{"compound": "Zn5CdSe6", "space_group": "P-4m2, No. 115", "measured": "Zn5CdSe6 (alloy, F-43m): thermal conductivity = 3.946 W/(m K) (295 K, photopyroelectric diffusivity and effusivity)", "method": "r2SCAN", "lowest optical phonon at the zone centre (negative if imaginary) [cm⁻¹]": 38.30, "mean lattice thermal conductivity at 300 K [W/(m K)]": 8.348, "lattice thermal conductivity across the c axis at 300 K [W/(m K)]": 9.495, "lattice thermal conductivity along the c axis at 300 K [W/(m K)]": 6.053, "mean lattice thermal conductivity at 300 K with a single isotope of each element [W/(m K)]": 8.650}